Computed values

- ZrS2 in P21/c, no. 14, -2.4% (001) biaxial strain: DFT-PBEsol computed band gap 0.3 eV [observed: ZrS2 (P-3m1): band gap = 1.68 eV (n-type)]
- CoFe in C2/m, no. 12: DFT-PBE volume per atom 11 Å3/atom [observed: CoFe (Pm-3m): volume = 11.66 Å³/atom (diffraction)]
- chalcopyrite CuInSe2 in I-42d, no. 122, P = 1 GPa: DFT (LDA) lowest Γ-point phonon frequency excluding acoustic modes (imaginary reported as negative) 56.07 1/cm
- CuTaTe3 in Amm2: PET-OMAD-S (machine-learned potential) bulk modulus B 54 GPa
- Cd3BiPAs2 in P-6m2: MACE-MPA-0 (machine-learned potential) volume per atom 32 Å3/atom
- SiGeC2 in P-6m2: rev-vdW-DF2 (remark: without LO-TO splitting) highest-frequency Γ mode without LO–TO splitting 910 1/cm
- Ga2B2N3As in Pmm2, no. 25, P = 4 GPa: r²SCAN+rVV10 volume per atom 13 Å3/atom
- HfTa3Si4 in Pmmm, no. 47, P = 10 GPa: DFT-PBEsol largest Hf–ligand distance in the first coordination shell 2.940 Å, volume change -5.109 %